First-principles data

| compound | symmetry | system | method | remark | bulk modulus B0 [GPa] | measured |
|---|---|---|---|---|---|---|
| trigonal Ba₃ZrRu₂O₉ | P-3m1, No. 164 | - | MACE-MPA-0 (machine-learned potential) | - | 156 | - |
| TaSi5C5Sn | P3 | - | PET-OMat-S (machine-learned potential) | - | 167 | - |
| monoclinic ordered In₂Hf₀.₅Zr₀.₅SiO₇ | Cm, No. 8 | - | SevenNet-l3i5 (machine-learned potential) | - | 109 | - |
| tetragonal Ga₃As₂Sb | I-4m2, No. 119 | - | GGA-PBEsol | doubtful: the k-mesh, or the interpolation on it, may be too coarse | 59 | - |
| CoSi | P213 | on the lattice of RhSi | PET-OMat-S (machine-learned potential) | - | 36 | unstrained CoSi (P213): bulk modulus 207 GPa |
| hexagonal K₁₀N₃I | P-6m2, No. 187 | - | PW91 | - | 14 | - |
| monoclinic AuAg₉InSb | Pm, No. 6 | - | MACE-MPA-0 (machine-learned potential) | - | 75 | - |
| cubic calcium titanate | Pm-3m, No. 221 | - | GGA-PBE | - | 177 | CaTiO3 (perovskite, Pnma): bulk modulus 177 GPa (adiabatic) |
| cubic pyrochlore cadmium pyroniobate | - | - | MACE-MPA-0 (machine-learned potential) | - | 152 | - |
| anti-K2NiF4-type Ca₄Bi₂O | - | - | GGA-PBEsol | - | 49 | - |
| monoclinic ordered In₀.₅Ga₀.₅AlS₃ | Pm, No. 6 | - | MACE-MPA-0 (machine-learned potential) | - | 29 | - |
| hexagonal ordered Si₀.₅Ge₀.₅ | P6₃/mmc, No. 194 | - | GGA-PBE | - | 73 | - |
| orthorhombic Fe₂CoNi₅ | Pmmm, No. 47 | - | SevenNet-0 (machine-learned potential) | - | 168 | - |
| Pb2TiRuO6 | P4/mmm | - | PET-OMat-S (machine-learned potential) | - | 167 | - |
| W3NbC4 | P4/mmm | - | MACE-MPA-0 (machine-learned potential) | - | 307 | - |
| 2H-aluminum nitride | - | at 10 GPa | MEAM (force field) | - | 285 | AlN (wurtzite, P63mc) at ambient pressure: bulk modulus 210 GPa (300 K, adiabatic, derived from single-crystal stiffnesses) |
| orthorhombic AgLiS | Cmcm, No. 63 | - | DFT-LDA | - | 25 | - |
| FeCoNi6 | P4/mmm | - | MACE-MPA-0 (machine-learned potential) | - | 215 | - |
| NbTi2VO8 | Cmm2 | - | PET-OMat-S (machine-learned potential) | - | 177 | - |
| trigonal Pd₂AuIn₂ | P3m1, No. 156 | - | PET-OMat-S (machine-learned potential) | - | 93 | - |
| β′-CuZn | - | - | GGA-PBEsol | doubtful | 139 | bulk modulus 116.2 GPa (from measured elastic constants) |
| GeSi3C3Sn | Pm | - | PET-OMat-S (machine-learned potential) | - | 132 | - |
| orthorhombic In₂AlSb₃ | Imm2, No. 44 | - | GGA-PBEsol | - | 46 | - |
| rhombohedral MgSnPAs | R3m, No. 160 | - | PET-MAD-S 1.6 (machine-learned potential) | - | 52 | - |
| fcc aluminum | - | - | GGA-PBE | - | 80 | bulk modulus 70 GPa (approximate) |
| trigonal MgCuZnO₃ | P3m1, No. 156 | - | MACE-MPA-0 (machine-learned potential) | - | 116 | - |
| hexagonal In₂CO | P-6m2, No. 187 | - | MACE-MPA-0 (machine-learned potential) | - | 96 | - |
| Fe3Co4Pt | Cmmm | - | EAM (force field) | doubtful: it relaxed to a cell whose proportions differ from the given one's by over 8% | 221 | - |
| titanium dioxide(B) | C2/m, No. 12 | - | Buckingham (force field) | - | 184 | TiO2 (phase not stated): bulk modulus 215 GPa |
| TmLa | P-6m2 | - | MACE-MPA-0 (machine-learned potential) | - | 35 | - |
| hexagonal B₆N₅P | P-6m2, No. 187 | - | GFN1-xTB (tight binding) | - | 119 | - |
| rock-salt hafnium nitride | - | - | SevenNet-0 (machine-learned potential) | - | 280 | bulk modulus 260 GPa |